Computed values

PBE+D4 gives Sb2SSeI2 [Pmn21] (-1.2% uniaxial strain along [010]) a theoretical lowest direct bandgap of 1.452 eV.
GGA-PBEsol gives Pb$_3$CdSeTe$_3$ [Amm2] (+2.4% shear strain between [010] and [100]) a theoretical lowest direct bandgap of 0.479 eV.
DFT-LDA predicts that SnSi$_2$Ge$_3$ [I$\bar{4}$m2] (+1.5% biaxial strain in the (001) plane, other dimensions held) (remark: doubtful: the gap is so narrow that the bands may be crossed or inverted) has a theoretical lowest direct bandgap of 0.115 eV.
GW (G₀W₀@PBE) predicts that AlBN$_2$ [P3m1] (at 4 GPa) has a theoretical lowest direct bandgap of 6.812 eV.
GGA-PBEsol gives Au$_2$O [Pn$\bar{3}$m] (remark: doubtful: the gap is so narrow that the bands may be crossed or inverted) a theoretical lowest direct bandgap of 0.034 eV.
HSE06+SOC predicts that fluorite CdF$_2$ has a theoretical lowest direct bandgap of 5.572 eV. As measured, CdF2 (Fm-3m) has a smallest direct gap of 8.7 eV.
GFN1-xTB (tight binding) predicts that W$_2$Mo$_2$S$_7$Se [Cm] has a theoretical lowest direct bandgap of 1.468 eV.
r²SCAN predicts that La$_2$BiAlO$_6$ [Fm$\bar{3}$m] has a theoretical lowest direct bandgap of 1.402 eV.
r²SCAN predicts that α-HgS has a theoretical lowest direct bandgap of 1.645 eV. Measurements on it find a band gap of 2.0 eV.
HSE predicts that ordered AlP$_{0.5}$As$_{0.5}$ [R3m] (at 1.5 GPa) has a theoretical lowest direct bandgap of 3.018 eV.
GGA-PBEsol predicts that PbSnF$_4$ [P2$_1$] has a theoretical lowest direct bandgap of 3.546 eV. Measurements on PbSnF4 (fluorite, Fm-3m) find a band gap of 3.5 eV (quenched to room temperature).
GGA-PBE predicts that Y2In2AlN5 [Imm2] has a theoretical lowest direct bandgap of 1.439 eV.
GW (G₀W₀@LDA) gives TiO$_2$ [P4$_2$/nmc] (at 2 GPa) a theoretical lowest direct bandgap of 3.950 eV. Measurements on TiO2 (anatase, I41/amd) at ambient pressure find a smallest direct gap of 3.5 eV.
GW (G₀W₀@PBE) predicts that matlockite-type BaFCl [P4/nmm] has a theoretical lowest direct bandgap of 8.042 eV.
GGA-PBEsol predicts that Ba$_{10}$N$_5$ClBr$_4$ [R$\bar{3}$m] (+2.25% uniaxial strain along [11-20]) has a theoretical lowest direct bandgap of 0.886 eV.
HSE06@PBE predicts that GaAl$_2$SbAs$_2$ [I$\bar{4}$m2] (at 2 GPa) has a theoretical lowest direct bandgap of 1.671 eV.
HSE06@PBE gives Al$_8$Te$_2$Se$_3$S$_3$ [Cm] a theoretical lowest direct bandgap of 1.925 eV.
GGA-PBE gives an atomically thin sheet of WSeTe (+4.5% biaxial strain in its plane) a theoretical lowest direct bandgap of 0.932 eV.
GGA-PBEsol gives an atomically thin sheet of HfTe$_2$I$_2$ a theoretical lowest direct bandgap of 1.099 eV.
GGA-PBEsol predicts that HfZrSnSiO$_8$ [Pmmm] has a theoretical lowest direct bandgap of 1.631 eV.
PBE0@PBE gives rock salt RbBr [Fm$\bar{3}$m] a theoretical lowest direct bandgap of 6.256 eV. As measured, it has a band gap of 7.4 eV (rocksalt).
GLLB-SC gives SnSi3O8 [Cmmm] (+3.38% shear strain between [010] and [001]) a theoretical lowest direct bandgap of 6.133 eV.
GGA-PBEsol gives LaBiAl$_2$O$_6$ [P4/mmm] a theoretical lowest direct bandgap of 3.230 eV.
rSCAN gives HfSiC$_2$ [P3m1] (+1.5% shear strain between [1-100] and [0001]) a theoretical lowest direct bandgap of 1.488 eV.
r²SCAN gives Pb$_2$ZrSnO$_6$ [P4mm] a theoretical lowest direct bandgap of 2.968 eV.
HSE06@PBE predicts that ordered Al0.5In0.5GaZnO4 [#6] (-1.5% axial strain in the [100] direction) has a theoretical lowest direct bandgap of 3.397 eV.
GW (G₀W₀@PBEsol) predicts that LaAlO3 [I4/mcm] has a theoretical lowest direct bandgap of 5.084 eV. Measurements on LaAlO3 (perovskite, R-3c) find a band gap of 5.6 eV.
r²SCAN gives ordered Zr$_{0.5}$Hf$_{0.5}$O$_2$ [P$\bar{4}$m2] (on the lattice of ZrTiO4) a theoretical lowest direct bandgap of 5.118 eV.
GFN1-xTB (tight binding) predicts that an atomically thin sheet of MoSe$_2$ (+1% biaxial strain in its plane) has a theoretical lowest direct bandgap of 1.198 eV.
HSE06@PBE predicts that an atomically thin sheet of GeBiSbS$_4$ has a theoretical lowest direct bandgap of 1.329 eV.
GGA-PBE predicts that Pb$_2$LaTaO$_6$ [Pmm2] has a theoretical lowest direct bandgap of 2.068 eV.
PBE0@PBE predicts that SnGeO4 [Cmmm] (+1% biaxial strain in the (001) plane) has a theoretical lowest direct bandgap of 3.377 eV.